First-principles data

At the AM05 level, BaRuP (P4/nmm, No. 129) shows a mean atomic volume of 25.4 A^3/atom.

According to DFT (PBEsol), Ge$_{3}$Se$_{5}$O (P1, No. 1) (remark: doubtful) has an average high-frequency dielectric constant of 10.21 and a static refractive index n(0) averaged over directions of 3.195.

At the HSE06 hybrid DFT level, MnS (I-4m2) shows a density of 3.258 g/cc, an average distance from each atom to its closest neighbor of 2.433 angstrom, a cell length a of 3.997 angstrom, a c lattice constant of 5.550 angstrom and a ⟨d$_{NN}$⟩ (S site, 4-fold coordination) of 2.433 angstrom. Experiment gives MnS (α, cubic, Fm-3m) a density of 4 g/cm³ (298 K).

According to r2SCAN meta-GGA, Zr$_{3}$BN (R32, No. 155) has a DOS near E$_{F}$ (about ±0.2 eV) of 0.585 states/eV per atom.

At the HSE12s+SOC level, BaAgC$_{2}$ (P4/mmm, No. 123) shows a DOS near E$_{F}$ (about ±0.2 eV) of 0.949 states/eV per atom.

According to optB88-vdW, SrAu$_{4}$Ag (F$\bar{4}$3m, No. 216) (remark: doubtful) has a DOS near E$_{F}$ (about ±0.2 eV) of 0.404 states/eV per atom.

At the r2SCAN+rVV10 level, GeBi$_{4}$STe$_{6}$ (P$\bar{3}$m1, No. 164) shows a softest optical mode frequency at q = 0 (negative if unstable) of 13.50 cm-1.

According to SevenNet-l3i5 (machine-learned potential), Zr$_{3}$Ag$_{2}$PdAl$_{3}$ (P$\bar{6}$2m, No. 189) (remark: without LO-TO splitting) has a highest optical phonon frequency at Γ of 334 cm-1.

According to r2SCAN meta-GGA, delta′-NbN (P6$_{3}$/mmc, No. 194) (+0.75% [1$\bar{1}$00] uniaxial strain) has a DOS near E$_{F}$ (about ±0.2 eV) of 0.185 states/eV per atom, a Fermi-surface average of v$_{F}$ of 4.511 10⁵ m/s, a strain energy of 0.966 meV per atom and an applied uniaxial stress (σ > 0 for tension) of 3.855 GPa.

At the DFT (PBEsol) level, TiSi$_{4}$C$_{5}$ (I$\bar{4}$m2, No. 119) shows a softest optical mode frequency at q = 0 (negative if unstable) of 149.6 cm-1.

At the PET-OMat-S (machine-learned potential) level, HfZrCoNi (Amm2) (-2% biaxial strain in the (001) plane) shows a softest optical mode frequency at q = 0 (negative if unstable) of 106.8 cm-1.

At the DFT-LDA level, ScSn$_{2}$TaO$_{6}$ (Amm2, No. 38) shows a directional harmonic mean hole mass ⟨1/m$_{h}$*⟩⁻¹ of 0.532 m₀.

According to HSE06 hybrid DFT, ordered MgSe$_{0.5}$Te$_{0.5}$ (R3m, No. 160) (-3.6% (0001) biaxial strain, out-of-plane dimension fixed) has a calculated band gap E$_{g}$ of 2.64 eV.

At the PBEsol+D3(BJ) level, Ag$_{2}$ZnI$_{4}$ (I$\bar{4}$, No. 82) shows a mean atomic volume of 31.6 A^3/atom.

According to PET-OMat-S (machine-learned potential), TiRh4Zn2Ge (P4/mmm) has an incompressibility of 186 GPa.

At the DFT (PBEsol) level, AgHTe (P21/m) (on the lattice of NaHTe) (remark: without LO-TO splitting) shows a highest optical phonon frequency at Γ of 1771 cm-1.

At the HSE06 hybrid DFT level, ZrPtCoZn (I$\bar{4}$m2, No. 119) (remark: without LO-TO splitting) shows a highest optical phonon frequency at Γ of 215 cm-1.

At the MACE-MPA-0 (machine-learned potential) level, MgAl$_{2}$SiO$_{6}$ (R$\bar{3}$, No. 148) shows a softest optical mode frequency at q = 0 (negative if unstable) of 231.7 cm-1.

At the DFT (PBEsol) level, SrCo$_{3}$Ga$_{2}$ (P6/mmm, No. 191) shows a DOS near E$_{F}$ (about ±0.4 eV) of 1.137 states/eV per atom, a spin polarisation of the electronic states near the Fermi level of -55.74 % and a maximum spin magnetic moment on a single atom of 0.856 μB.

According to DFT-LDA, SnPbGe$_{2}$Te$_{6}$ (P312, No. 149) (+1% (0001) biaxial strain, out-of-plane dimension fixed) has a DOS near E$_{F}$ (about ±0.2 eV) of 0.394 states/eV per atom, a strain energy of 1.669 meV per atom and an avg. in-plane stress (+ = tension) of 0.814 GPa.

At the DFT-LDA level, 1T-PdSe$_{2}$ (at p = 15 GPa) shows a mean atomic volume of 16.5 A^3/atom. Measurements on PdSe2 (Pbca) at ambient pressure find a volume of 21.20 Å³/atom (diffraction).

According to DFT (PBEsol), Al$_{7}$PAs$_{5}$Sb (R3m, No. 160) has an aggregate shear-wave velocity V$_{S}$ of 3.240 km/s and a θ$_{D}$ from the mean sound velocity of 375.8 K.

At the DFT (PBEsol) level, Al$_{3}$Au$_{2}$Zn (P4/mmm, No. 123) shows a formation enthalpy of -0.20 eV atom⁻¹.

According to DFT (PBEsol), MgCd$_{2}$S$_{3}$ (P3m1, No. 156) ((0001) plane strained biaxially by +2.4%) has a softest optical mode frequency at q = 0 (negative if unstable) of 41.95 cm-1, a Tr(κ$_{L}$)/3 at 300 K of 10.61 W/m·K, a phonon thermal conductivity perpendicular to the c-axis at 300 K of 12.00 W/m·K, a lattice thermal conductivity in the c direction at 300 K of 7.837 W/m·K and an isotopically pure lattice thermal conductivity κ$_{pure}$ at 300 K, averaged over x, y and z of 10.96 W/m·K.

According to r2SCAN+rVV10, Ti$_{4}$NiPd (P4/mmm, No. 123) has a mean atomic volume of 15.1 A^3/atom.

According to r2SCAN meta-GGA, Al$_{3}$PAs$_{2}$ (Imm2, No. 44) ((001) plane strained biaxially by -1.5%) has a cell length a of 3.907 angstrom, a cell length b of 11.71 angstrom, a c lattice constant of 5.684 angstrom, a density of 3.341 g/cc, an average distance from each atom to its closest neighbor of 2.389 angstrom and a d$_{min}$(P–first shell) of 2.362 angstrom.

At the r2SCAN meta-GGA level, BeHgZn2Te4 (I-4) shows a directional harmonic mean hole mass ⟨1/m$_{h}$*⟩⁻¹ of 0.220 m₀.

At the SevenNet-l3i5 (machine-learned potential) level, InGa4P5 (I-4m2) (remark: without LO-TO splitting) shows a highest optical phonon frequency at Γ of 334 cm-1.

At the DFT (PBEsol) level, Cd$_{4}$SO$_{3}$ (P$\bar{4}$3m, No. 215) shows a Tr(κ$_{L}$)/3 at 300 K of 6.170 W/m·K and an isotopically pure lattice thermal conductivity κ$_{pure}$ at 300 K, averaged over x, y and z of 6.306 W/m·K.

At the HSE06 hybrid DFT level, Hf$_{4}$CN$_{3}$ (Pmmm, No. 47) shows a mean atomic volume of 11.8 A^3/atom.

According to r2SCAN meta-GGA, Th3P4-type Hf$_{3}$N$_{4}$ has a cell length a of 6.708 angstrom, a density of 13.02 g/cc, an average distance from each atom to its closest neighbor of 2.194 angstrom, a d$_{min}$(Hf–first shell) of 2.194 angstrom and a d$_{max}$ from Hf to its first coordination shell of 2.462 angstrom. Experiment gives it a = 6.701 Å (diffraction) and a density of 13.06 g/cm³ (cubic (c-Hf3N4)).

According to DFT (PBEsol), Hf2VRu (P4/mmm) (remark: not the ground state) has a softest optical mode frequency at q = 0 (negative if unstable) of 96.28 cm-1.